{"compound": "Ru3Ti", "space_group": "No. 194", "system": "on the lattice of MoRu3", "method": "HISS", "remark": "doubtful", "density of states N(E) averaged over approximately EF ± 0.2 eV [states/eV per atom]": 0.960}
{"compound": "fluorite TiO2", "method": "LDA+U", "V/N [Å3/atom]": 9, "experiment": "TiO2 (P42/mnm): volume = 10.38 Å³/atom (diffraction)"}
{"compound": "MoNi3", "space_group": "Pmmm", "method": "PBEsol", "bulk elastic modulus [GPa]": 249}
{"compound": "NiRuMo2", "space_group": "No. 65", "method": "PBEsol+SOC", "density of states N(E) averaged over approximately EF ± 0.2 eV [states/eV per atom]": 0.799}
{"compound": "A15 IrNb3", "method": "PBEsol", "Poisson's ratio (Hill)": 0.303, "longitudinal sound speed in the polycrystalline material [km s⁻¹]": 5.741, "speed of sound (shear waves, polycrystal) [km s⁻¹]": 3.051, "θD from the mean sound velocity [K]": 397.4, "experiment": "Debye temperature = 377 K (A15)"}
{"compound": "Bi4Te3O4", "space_group": "Amm2", "system": "on the lattice of Bi4Se3O4", "method": "PBEsol", "remark": "without LO-TO splitting", "top zone-centre optical mode [1/cm]": 422}
{"compound": "Cu3Sn", "space_group": "P63/mmc", "method": "r²SCAN", "lowest ω_opt(Γ) (< 0 if imaginary) [1/cm]": 85.55}
{"compound": "Y4Si3Ge", "space_group": "No. 8", "method": "HSE06", "V/N [Å3/atom]": 22}
{"compound": "NaCdIrH6", "space_group": "F-43m", "system": "at 2.5 GPa", "method": "HSE06", "calculated lowest direct band-gap energy E_dir [eV]": 5.182}
{"compound": "TaZrSi", "space_group": "No. 139", "method": "optB88-vdW", "remark": "without LO-TO splitting", "top zone-centre optical mode [1/cm]": 340}
{"compound": "Cd2ZnAl3La6", "space_group": "No. 65", "method": "r2SCAN+D4+SOC", "calculated energy gap [eV]": 0.0}
{"compound": "ZnHg3CdS5", "space_group": "No. 160", "method": "PBEsol", "remark": "without LO-TO splitting", "top zone-centre optical mode [1/cm]": 317}
{"compound": "TiNb2C3", "space_group": "No. 71", "method": "PBEsol", "electrical resistivity at 300 K [μΩ cm]": 17}
{"compound": "AlGaB2P4", "space_group": "No. 38", "system": "-1% biaxial strain in the (001) plane", "method": "revM06", "V/N [Å3/atom]": 15}
{"compound": "Ta2CoAl3", "space_group": "R-3m", "system": "at 7.5 GPa", "method": "r²SCAN", "electrical resistivity at 300 K [μΩ cm]": 34}
{"compound": "TiCdCu2S4", "space_group": "No. 121", "method": "r²SCAN", "remark": "doubtful", "static dielectric constant ε0": 13}
{"compound": "GaNiY2", "space_group": "No. 123", "method": "rMS-RPBEl", "formation energy per atom [eV/atom]": -0.5}
{"compound": "Zr3PtSe8", "space_group": "P-3m1", "system": "at 3 GPa", "method": "r2SCAN+D3(BJ)", "lattice constant a [Å]": 3.716, "lattice parameter c [Å]": 22.81, "density [g/cm3]": 6.700, "mean nearest-neighbour distance [Å]": 2.625, "shortest center-to-vertex distance in the Pt coordination polyhedron [Å]": 2.500, "first-shell Pt bond distance (max.) [Å]": 2.500}
{"compound": "PtTa", "space_group": "No. 129", "system": "+1.5% biaxial strain in the (100) plane", "method": "PBEsol", "V/N [Å3/atom]": 17}
{"compound": "ZnSc3N", "space_group": "No. 221", "method": "PET-OMAD-S (machine-learned potential)", "V/N [Å3/atom]": 16}
{"compound": "AlAgS2", "space_group": "No. 166", "method": "r²SCAN", "lowest ω_opt(Γ) (< 0 if imaginary) [1/cm]": 67.23}
{"compound": "BiSb3Se4Te2", "space_group": "No. 160", "method": "LDA", "hole eff. mass (directional harmonic avg.) [m_e]": 0.308}
{"compound": "MgCa2N2", "space_group": "No. 12", "system": "+1% biaxial strain in the (001) plane, other dimensions held", "method": "MACE-MPA-0 (machine-learned potential)", "remark": "without LO-TO splitting", "top zone-centre optical mode [1/cm]": 514}
{"compound": "Al3NiTa2", "space_group": "No. 194", "system": "at 5 GPa", "method": "r2SCAN+rVV10", "V/N [Å3/atom]": 14}
{"compound": "NbTa2Mo", "space_group": "F-43m", "method": "LDA", "formation energy per atom [eV/atom]": -0.1}
{"compound": "InTl3K2Br6", "space_group": "No. 5", "method": "PBEsol", "calculated energy gap [eV]": 2.3}
{"compound": "Bi2CeAg3", "space_group": "No. 164", "method": "PET-OMat-S (machine-learned potential)", "C11 [GPa]": 103.5, "C12 [GPa]": 58.33, "C13 [GPa]": 43.91, "C33 [GPa]": 58.35, "C44 [GPa]": 2.69}
{"compound": "ZnHg3S2Te2", "space_group": "No. 25", "system": "-1.2% biaxial strain in the (001) plane", "method": "PET-OMat-S+D3(BJ) (machine-learned potential)", "energy relative to the unstrained structure [meV atom⁻¹]": 1.096, "mean biaxial stress (tension positive) [GPa]": -0.510}
{"compound": "CdZnMg2O4", "space_group": "No. 82", "method": "LDA", "CBM effective mass [m_e]": 0.24}
{"compound": "InGa2NAs2", "space_group": "Imm2", "system": "+3.38% shear strain between [100] and [001]", "method": "r²SCAN", "calculated energy gap [eV]": 0.0}
{"compound": "InGaAl2N4", "space_group": "I-42m", "system": "+2.4% biaxial strain in the (001) plane", "method": "PBEsol on HSE06 bands + spin-orbit coupling", "electron mobility (directional average, 300 K) [cm²/Vs]": 957.5, "mean electron mobility in the plane of strain at 300 K [cm²/Vs]": 1024, "electron mobility μ⊥ (perpendicular to the strained plane, T = 300 K) [cm²/Vs]": 824.0, "300 K hole mobility μp, avg. over crystal directions [cm²/Vs]": 56.41, "average μh in the strain plane at 300 K [cm²/Vs]": 55.18, "out-of-plane hole mobility at 300 K (normal to the strain plane) [cm²/Vs]": 58.87}
{"compound": "Al2Cu2SeS3", "space_group": "No. 6", "method": "PBEsol", "static dielectric constant ε0": 6}